Calculated properties

vdW-DF-C09 run on AuCuY2 in Fm-3m, #225 finished: mean atomic volume = 21.2 Å³/atom
hybrid DFT (HSE06) run on KNO2 in Cm, #8 finished: computed band-gap energy = 4.52 eV
PET-OMat-S (machine-learned potential) run on Al2BInSb4 in I-4, #82 finished: elastic stiffness coefficient c44 = 36.88 GPa, Poisson's ratio from the Hill-averaged bulk and shear moduli = 0.269, Vickers hardness predicted by an empirical model = 4.409 GPa, polycrystalline longitudinal sound velocity = 4.344 km s⁻¹, speed of sound (shear waves, polycrystal) = 2.441 km s⁻¹, Debye temperature (elastic) = 265.6 K
hybrid DFT (HSE06) run on CdS2Sn in R-3m, #166, at the lattice parameters of PbSnS2 finished: computed band-gap energy = 0.96 eV
hybrid DFT (HSE06) run on Sr2AgCuAs2 in P-6m2 (remark: without LO-TO splitting) finished: top zone-centre optical mode = 203 cm^-1
DFT (r2SCAN) run on CaGePtSi2 in I4mm, #107, at the lattice parameters of CaNiGeSi2 finished: lowest optical phonon frequency at Γ (imaginary shown as negative) = 101.7 cm^-1
DFT (PBEsol) run on M-O4TaY, +2% [100] uniaxial strain (remark: without LO-TO splitting) finished: top zone-centre optical mode = 797 cm^-1 [measured: unstrained O4TaY (C2/c): highest zone-centre phonon = 825 cm⁻¹ (powder, Raman at room temperature)]
DFT (r2SCAN) run on AsPRu4Si2Sr2 in Amm2, #38 finished: computed band-gap energy = 0.00 eV
r2SCAN-L run on ScGaCO in R-3m finished: computed lowest direct band-gap energy E_dir = 1.456 eV
DFT (r2SCAN) run on CdCl3FK2 in Immm, #71 (remark: doubtful) finished: hole effective mass mh* harmonically averaged over directions = 1.018 mₑ
hybrid DFT (HSE06) run on Al4P2AsSb in R3m, +3% biaxial strain in the (0001) plane finished: computed lowest direct band-gap energy E_dir = 1.282 eV
r2SCAN+SOC run on GeO2 in Pbca, #61 finished: computed lowest direct band-gap energy E_dir = 2.941 eV [measured: GeO2 (rutile, P42/mnm): band gap = 4.68 eV]
DFT (r2SCAN) run on FrNbSSe3Tl2 in Cm, #8 finished: ρ_calc = 5.954 g/cm³, average nearest-neighbour interatomic distance = 2.698 Å, length of lattice vector a = 8.847 Å, lattice parameter b = 11.72 Å, c-axis length = 6.858 Å, lattice parameter β (conventional cell) = 128.8 degrees
rigid-ion Morse (force field) run on Mg4ZnO5 in R-3m, +1.6% biaxial strain in the (0001) plane, other dimensions held finished: energy difference ΔE with respect to the unstrained lattice = 5.994 meV/atom, average in-plane normal stress (+ tensile, − compressive) = 6.128 GPa
rSCAN run on OTi in P-62m, #189, biaxially strained by +3% in the (0001) plane finished: mean atomic volume = 10.7 Å³/atom [measured: unstrained OTi (Fm-3m): volume = 9.11 Å³/atom (diffraction)]
DFT (r2SCAN) run on WRh6Sn in P4/mmm finished: ΔEf = -0.32 eV atom⁻¹